[HSE03] Bi2 Na1 O6 Ta1 [R3], Mo(Ta) center, 1 in 4 (remark: doubtful: the cell isn't fully relaxed): calculated widest gap near the Fermi level = 2.213 eV, calculated gap between filled and empty levels = 2.213 eV, net spin moment of the cell = 1 μB, largest spin moment on one atom = 0.493 μB
[r²SCAN+D3(BJ)] monoclinic CaGe2O5, Bi(Ge) center (4-fold site), 1 in 8: calculated widest gap near the Fermi level = 1.143 eV, calculated gap between filled and empty levels = 0.035 eV
[HSE] ordered CdS0.4Te0.6 [Imm2]: calculated widest gap near the Fermi level = 1.161 eV, calculated gap between filled and empty levels = 1.161 eV
[EV93] fergusonite lanthanum niobate: calculated widest gap near the Fermi level = 3.821 eV, calculated gap between filled and empty levels = 3.821 eV; vs expt.: band gap = 4.35 eV (monoclinic fergusonite, powder, UV-vis diffuse reflectance)
[r²SCAN+D3(BJ)-ATM] MgZn2WO6 [R3], neutral O vacancy (4-fold site), 40-atom cell: calculated widest gap near the Fermi level = 1.498 eV, calculated gap between filled and empty levels = 1.498 eV
[r²SCAN] Cd2 Mg1 Te3 [P3m1], Cl(Te) center (site 3 of 6), 1 in 18: calculated widest gap near the Fermi level = 1.291 eV, calculated gap between filled and empty levels = 0.000 eV
[B3LYP] scheelite zirconium germanate, Rh(Zr) center, 1 in 8 (remark: doubtful): calculated widest gap near the Fermi level = 1.968 eV
[r²SCAN+rVV10] Mg2Zn5STe6 [R3m], neutral Te vacancy (site 2 of 6), 42-atom cell: calculated widest gap near the Fermi level = 1.698 eV, calculated gap between filled and empty levels = 1.698 eV
[HSE] ordered In0.5Ga0.5N [Cm]: calculated widest gap near the Fermi level = 1.566 eV, calculated gap between filled and empty levels = 1.566 eV; vs expt.: In0.5Ga0.5N (alloy, wurtzite, P63mc): band gap = 1.75 eV (film, 295 K, optical absorption)
[r²SCAN+rVV10] beta-iron disilicide: calculated widest gap near the Fermi level = 0.973 eV, calculated gap between filled and empty levels = 0.973 eV; vs expt.: band gap = 0.87 eV (β, orthorhombic, 298 K, direct)
[SCAN+rVV10] ordered PbS0.2Se0.6Te0.2 [Cm], Pb(Se)^0 center (site 1 of 3), 30-atom cell: calculated widest gap near the Fermi level = 0.233 eV, calculated gap between filled and empty levels = 0.000 eV
[HSE] As2 Ba1 Mg2 [I4/mmm], Li(i)^0 center, 45-atom cell (remark: doubtful: the k-mesh, or the interpolation on it, may be too coarse): calculated widest gap near the Fermi level = 1.089 eV
[GGA-PBEsol] Fr2Pd3Te4 [Fmmm], Ba substituting for Fr, 1 in 8: calculated widest gap near the Fermi level = 0.394 eV, calculated gap between filled and empty levels = 0.000 eV
[GGA-PBEsol] O3 V1 Zn1 [Cmcm], N(O) center (4-fold site), 1 in 18: calculated widest gap near the Fermi level = 1.071 eV, calculated gap between filled and empty levels = 0.124 eV
[HSEsol] aluminum niobate [P2/c]: calculated widest gap near the Fermi level = 4.693 eV, calculated gap between filled and empty levels = 4.693 eV
[DD-PBE0] silica [P1], Vac(Si)^0 center (site 3 of 3), 48-atom cell: calculated widest gap near the Fermi level = 9.911 eV, calculated gap between filled and empty levels = 9.911 eV; vs expt.: undoped SiO2 (amorphous): band gap = 9.1 eV
[HSE] B1 La1 S3 [C2/m]: calculated widest gap near the Fermi level = 2.881 eV, calculated gap between filled and empty levels = 2.881 eV; vs expt.: B1 La1 S3 (Pna21): band gap = 2.9 eV (powder, diffuse reflectance)
[r²SCAN] tin sesquisulfide, Sn(S)^0 center (3-fold site) in a sheet, 30-atom cell (remark: doubtful): calculated widest gap near the Fermi level = 0.388 eV
[HSE] barium nitride hydride [P-3m1], C(N) center, 1 in 9: calculated widest gap near the Fermi level = 0.673 eV, calculated gap between filled and empty levels = 0.606 eV, net spin moment of the cell = 1 μB, largest spin moment on one atom = 0.378 μB
[HSE] CuAlTe2 [I-42d], Re substituting for Al, 1 in 8: calculated widest gap near the Fermi level = 1.136 eV, calculated gap between filled and empty levels = 1.136 eV; vs expt.: undoped CuAlTe2 (I-42d): band gap = 2.18 eV (single crystal, 80 K, absorption edge from transmission and reflection)
[rSCAN] alpha-copper gallium oxide: calculated widest gap near the Fermi level = 1.283 eV, calculated gap between filled and empty levels = 1.283 eV; vs expt.: band gap = 2.55 eV (powder, optical absorption)
[HSE] zinc telluride, P(Zn) center, 1 in 16 (remark: doubtful: the cell's symmetry or starting geometry may have kept it from a lower structure): calculated widest gap near the Fermi level = 0.712 eV, calculated gap between filled and empty levels = 0.244 eV; vs expt.: undoped ZnTe (cubic, F-43m): band gap = 2.25 eV (300 K)
[GW (G0W0 from r²SCAN)] Ba1 Mg2 S3 [Immm], Te(S) center (6-fold site), 1 in 27: calculated widest gap near the Fermi level = 3.279 eV, calculated gap between filled and empty levels = 3.279 eV
[LDA] Ga1 In1 N3 Sc1 [P-3m1], Ti(Sc) center, 1 in 8: calculated widest gap near the Fermi level = 1.202 eV, calculated gap between filled and empty levels = 0.000 eV
[HSE] O6 Os1 Ra2 Y1 [I4/mmm] (remark: not the ground state): calculated widest gap near the Fermi level = 1.816 eV, calculated gap between filled and empty levels = 1.816 eV, largest spin moment on one atom = 2.180 μB
[HISS] Cu2B2SSe3 [C2]: calculated widest gap near the Fermi level = 2.751 eV, calculated gap between filled and empty levels = 2.751 eV
[GGA-PBEsol] SrCaHf2O6 [Imm2], neutral O vacancy (site 1 of 3), 30-atom cell: calculated widest gap near the Fermi level = 2.850 eV, calculated gap between filled and empty levels = 0.684 eV
[HSE] Ga6 S1 Se1 Te4, 2D form: calculated widest gap near the Fermi level = 2.334 eV, calculated gap between filled and empty levels = 2.334 eV
[DD-r²SCANH] barium nickelate [P63mc]: calculated widest gap near the Fermi level = 3.464 eV, calculated gap between filled and empty levels = 3.464 eV
[HSE] Mg2CdZn3S6 [Cm], neutral S vacancy (next to 4 Zn), 24-atom cell: calculated widest gap near the Fermi level = 2.403 eV, calculated gap between filled and empty levels = 2.403 eV
[HSE] Cd1 Cs4 F12 Ni3 [R-3m]: calculated widest gap near the Fermi level = 5.838 eV, calculated gap between filled and empty levels = 5.838 eV, largest spin moment on one atom = 1.785 μB
[DD-RSH-CAM] ordered MgS0.2Se0.8 [Immm], As(S) center, 1 in 7 (remark: doubtful): calculated widest gap near the Fermi level = 1.444 eV